Simulation summary

With r²SCAN+rVV10, we obtain for Cd4GeSe6 [Cc] a net spin moment of 0.0 μB per atom. Calculations on Sr3MgThO6 [#167] with the learned potential PET-MAD, at its own relaxed structure and not DFT's yield an equilibrium volume predicted by a machine-learned interatomic potential of 15.00 Å³ per atom, a formation energy ΔEf with structures relaxed and evaluated by a machine-learned interatomic potential of -3.209 eV/atom and a ΔE_MLIP vs. competing phases (all phases MLIP-relaxed) of 107 meV/atom. With learned potential, on a structure that it relaxed and DFT didn't, we obtain for the (210) surface of YPtGa [Pnma] an adsorption energy of atomic carbon with the structure optimized and evaluated by a machine-learning potential of 2.07 eV, an adsorption energy of atomic oxygen with the structure optimized and evaluated by a machine-learning potential of -1.53 eV and an adsorption energy of C relative to that of O from a machine-learned potential (structures relaxed with the same potential) of 3.61 eV. With VASP (PBEsol with hybrid band edges), we obtain for GaAs with 10^19.7 zinc dopant atoms per cubic centimetre, synthesized at 550 °C with the anion share set to 1 a log10 of the p-type carrier density in 1/cm³ of 19.62, an acceptor depth of 0.0223 eV and a supersaturation of the dopant of 0.118 eV. Calculations on the (001) surface of Sr2PdAs [Pmmn] with r2SCAN yield a vacuum work function of 2.8 eV. With r2SCAN, we obtain for C15 SrPt2 (111) a surface energy γ of 1.2 J/m². With r²SCAN+rVV10, we obtain for Na2Sn(OH)6 [R-3] a net spin moment of 0.0 μB per atom. With our DFT code (PBEsol), we obtain for WS2: monolayer WS2 with 3 W removed, structure f7286e an E − E_start of -1.14 eV. Calculations on Sc2In2Zr3N4 [#166] with r2SCAN yield a theoretical Eg of 0.0 eV. With r2SCAN, we obtain for CeAgSi [#189] a net spin moment of 0.0 μB per atom. Calculations on NdNi4In (100) [#216] with RPBE (remark: on (100), next to Nd and Ni) yield a RPBE energy barrier for CO dissociation from the molecularly adsorbed state of 1.62 eV, a CO dissociation TS energy (RPBE) of -0.02 eV and a RPBE energy of CO fragments coadsorbed on neighboring sites of -0.90 eV. Calculations on RaAl2Ge2 [#139] with r2SCAN yield a net spin moment of 0.0 μB per atom. Calculations on Bi3CoWO9 [#4] with r²SCAN+U yield a net spin moment of 0.0 μB per atom. Calculations on double perovskite Ba2MgMoO6 with r²SCAN+rVV10 yield a calculated density of 6.21 g/cc, an E_compound − E_competing phases of -49 meV/atom and a cohesive energy of the solid of 5.90 eV/atom. With PBE, we obtain for SrPtCd [#62] an atomic volume of 25 Å³ per atom. Measurements on it find a volume of 24.41 Å³/atom (298 K, diffraction). With r²SCAN+rVV10, we obtain for the (011) surface of InSbO4 (indium antimonate) [#14] a semilocal IP of 8.09 eV and an E_vac − E_CBM (semilocal DFT) of 6.37 eV. Calculations on PbGeS2 [#11] with HSE06 yield a theoretical Eg of 1.1 eV. With RPBE, we obtain for Cu6ZnAl (111) [#225] (remark: on the Cu3Zn side of (111), nearest to Cu and Zn) a RPBE energy of H2 fragments coadsorbed on neighboring sites of 0.40 eV. Calculations on the HfO2 (2 nm)/SiO2 (1.6 nm) stack with isolated Sn impurities in the top HfO2 layer and a dipole shift of +0.3 V with VASP (HSE06 single points, Freysoldt) yield an E_binding of 0.000 eV, a log10 ΔVT [mV] of -0.678, a log10 of the gate leakage J_leak in A cm⁻² of -4.68 and a log10(RTN/µV) of 1.90. Calculations on Cu2ZrGeS4 [Pm] with PBE yield a calculated density of 4.62 g/cc, an E_compound − E_competing phases of 26 meV/atom and a cohesive energy of the solid of 4.39 eV/atom. With r2SCAN, we obtain for tetragonal yttrium oxyfluoride an atomic volume of 13 Å³ per atom. In the lab, YOF (R-3m) shows a volume of 13.10 Å³/atom (diffraction). Calculations on 30-nm-thick Ba-doped Al6Ga14In16N36 with HSE06 configuration-coordinate curves yield a capture barrier for electrons of 0.0665 eV. With r2SCAN, we obtain for LaRu [#221] a net spin moment of 0.0 μB per atom. Calculations on Th2Os2Pb (010) [#65] with RPBE yield an adsorption energy of intact N2 (RPBE) of -0.64 eV. Calculations on CsLiLu2O4 [#160] with r2SCAN yield a net spin moment of 0.0 μB per atom. With r2SCAN, we obtain for GdIrSb [#62] a formation energy of -1.0 eV/atom. Calculations on NaBaH3 [#74] with HSE06 yield a theoretical smallest direct band-gap energy Eg,dir of 3.42 eV. Calculations on Ru3Pt/Ru(0001), 175 °C, 1000 Pa with our DFT code (PBE) yield a lowest exchange energy Eex with the second layer of 1.20 eV, a ΔE‡(O + H) of 1.48 eV, an OH + H activation energy (Ea) of 0.94 eV and a decimal logarithm of the time required for cleaning, in s of 2.22. Calculations on the (100) surface of La2LuScO6 [C2/m] with r2SCAN yield a surface energy γ of 1.3 J/m². With our DFT code (PBEsol), we obtain for GaN: GaN with 1 C and 3 F added, in charge state −1, structure 326b6b an E − E_start of 0.74 eV. With HSE06, we obtain for Ag3Mg2TaO6 [#182] a theoretical smallest direct band-gap energy Eg,dir of 2.99 eV. Calculations on the (010) surface of YO(NO3) (yttrium oxynitrate) [#54] with r²SCAN+rVV10 yield an E_vac − E_CBM (semilocal DFT) of 5.00 eV and a semilocal IP of 8.30 eV.